Computed values

Q: What does DFT-LDA give for ZnC2N2S2 (C2/m)?
A: The V/N is 15.9 Å³ per atom.

Q: What does r2SCAN meta-GGA give for Hf2SrBaO6 (R3) (at a pressure of 2.5 GPa)?
A: The V/N is 15.1 Å³ per atom.

Q: What does BEEF-vdW give for ZnSnBaSb2 (Cmc21)?
A: The V/N is 32.9 Å³ per atom.

Q: What does DFT (PBEsol) give for AlCdSbSe (R3m)?
A: The V/N is 28.5 Å³ per atom.

Q: What does HSE12 give for cubic GaFeMn2 ((001) plane strained biaxially by -3%) (remark: doubtful)?
A: The V/N is 15.6 Å³ per atom.

Q: What does rev-vdW-DF2 give for Zn3HgS2Te2 (R3m)?
A: The V/N is 25.7 Å³ per atom.

Q: What does HSE06 hybrid DFT give for Na2CN2 (C2/m)?
A: The V/N is 13.1 Å³ per atom.

Task: estimate the SCAN result for NaTaN2 (I-42d).
Answer: V/N 15.4 Å³ per atom

Q: What does HSE06 hybrid DFT give for Pb3La6O2 (I4/mmm)?
A: The V/N is 29.5 Å³ per atom.

Q: What does DFT (PBEsol) give for Al3CoSc3Si2 (P-62m)?
A: The V/N is 16.1 Å³ per atom.

Q: What does r2SCAN meta-GGA give for VNi (P4/mmm)?
A: The V/N is 11.6 Å³ per atom.

Q: What does vdW-DF-cx give for HfSn2Se6 (R-3)?
A: The V/N is 26.2 Å³ per atom.

Q: What does HSE06 hybrid DFT give for CuAgCs2Te2 (Amm2)?
A: The V/N is 36.5 Å³ per atom.

Task: estimate the PET-MAD-S 1.6 (machine-learned potential) result for K2CdF6 (Fm-3m).
Answer: V/N 15.8 Å³ per atom

Q: What does PET-OMat-S (machine-learned potential) give for In2Ga2AsBi3 (Pmm2)?
A: The V/N is 34.2 Å³ per atom.

Q: What does r2SCAN meta-GGA give for CuYGe (P63mc) (remark: doubtful)?
A: The V/N is 19.1 Å³ per atom.

Q: What does HSE12s give for WV2 (C2/m)?
A: The V/N is 14.0 Å³ per atom.

Task: estimate the SCAN+rVV10 result for Pd2Y2O5 (P42/m).
Answer: V/N 12.3 Å³ per atom

Task: estimate the r2SCAN meta-GGA result for B2Al2NAs2P (P1).
Answer: V/N 14.3 Å³ per atom

Q: What does SevenNet-0 (machine-learned potential) give for Al2CdZn2Se6 (P1)?
A: The V/N is 25.9 Å³ per atom.

Task: estimate the r2SCAN+D3(BJ) result for Zr3HfSe6Te2 (P3m1).
Answer: V/N 26.8 Å³ per atom

Q: What does DFT (PBEsol) give for ZnMg4O5 (R-3m) (at a pressure of 3 GPa)?
A: The V/N is 9.3 Å³ per atom.

Task: estimate the DFT-LDA result for 1T-ZrS2 (P-3m1).
Answer: V/N 21.0 Å³ per atom

Task: estimate the vdW-DF3-opt1 result for TiMo2Ga9 (Fmmm).
Answer: V/N 14.9 Å³ per atom

Task: estimate the DFT (PBEsol) result for In3AsS3 (Cm) (uniaxial strain ε = +4.5% along [001]).
Answer: V/N 28.3 Å³ per atom

Task: estimate the r2SCAN meta-GGA result for Mg3BeTeS3 (Cm).
Answer: V/N 22.8 Å³ per atom

Task: estimate the r2SCAN+D3(BJ)-ATM result for Mg2GeSe4 (Fd-3m) (at a pressure of 1.5 GPa).
Answer: V/N 22.2 Å³ per atom

Task: estimate the DFT (PBEsol) result for WCd2MgO6 (R3).
Answer: V/N 11.6 Å³ per atom

Task: estimate the HSE06 hybrid DFT result for Hf3Te2Se (R32).
Answer: V/N 21.9 Å³ per atom

Task: estimate the PET-OMat-S (machine-learned potential) result for PdPtLa2P2 (P-6m2) ((0001) plane strained biaxially by +1%).
Answer: V/N 21.4 Å³ per atom

Q: What does GAM give for cristobalite-type AlPO4 (I-4) (uniaxial strain ε = +2.25% along [100])?
A: The V/N is 16.1 Å³ per atom.
Experiment gives unstrained AlPO4 (P3121) a volume of 12.86 Å³/atom (diffraction).

Q: What does optPBE-vdW give for GaAlMg2As2O2 (Pc)?
A: The V/N is 17.3 Å³ per atom.